First-principles data

Formula	Space group	System	Method	V/N [Å³/atom]	observed
SrEu<sub>4</sub>O<sub>5</sub>	I4/m	-	r²SCAN	16.3	-
Fe<sub>4</sub>Ni<sub>5</sub>Zn	Pmmm	-	r²SCAN	11.3	-
Ca<sub>3</sub>Ti<sub>2</sub>O<sub>7</sub>	I4/mmm	-	r²SCAN+rVV10	11.9	-
Tl7AlSb8	F-43m	-	r²SCAN+rVV10	35.7	-
NbCr11Si24	F222	-	r²SCANh	11.7	-
Mg3TeO6	R-3	-	HSE06	11.0	-
Sm2Hf2O7	Fd-3m	-	HSE06	13.5	-
Fe<sub>3</sub>Al<sub>2</sub>Ge	P6<sub>3</sub>/mmc	-	r²SCAN	13.1	-
Ti<sub>16</sub>Si<sub>32</sub>N	Pmm2	non-spin-polarized	r²SCAN	14.1	-
In<sub>2</sub>TeSe<sub>2</sub>	I4<sub>1</sub>md	-	HSEsol	34.0	-
MnFeSi2	P21	-	r²SCAN	11.3	-
L12 CrNi<sub>3</sub>	-	-	r²SCAN	11.0	-
Ti<sub>5</sub>MoN<sub>6</sub>	C2/m	-	PBEsol	9.4	-
Cu3Al2	R-3m	-	r²SCAN	12.6	-
YInTe<sub>3</sub>	C2/m	-	r²SCAN+rVV10	36.0	-
LaAl<sub>4</sub>	I4/mmm	-	r²SCAN	21.2	-
ScWN<sub>3</sub>	R3c	-	r²SCANh	11.5	-
La<sub>4</sub>PtO<sub>8</sub>	C2/m	-	r²SCAN+U+rVV10	14.7	-
Y<sub>2</sub>Se<sub>2</sub>S	Immm	-	r²SCAN+rVV10	27.4	-
Ca<sub>3</sub>Ni<sub>14</sub>Si	Cmmm	-	r²SCAN	13.4	-
K<sub>5</sub>CuSb<sub>2</sub>	R-3m	-	r²SCAN	35.7	-
orthorhombic calcium metagermanate perovskite	-	-	r²SCAN+U	10.4	volume 10.32 Å³/atom (diffraction)
Bi<sub>4</sub>Ta<sub>2</sub>O<sub>11</sub>	P-1	-	r²SCAN	14.6	-
Zn<sub>3</sub>Mn<sub>9</sub>O<sub>16</sub>	P-4m2	-	HSE06	10.9	-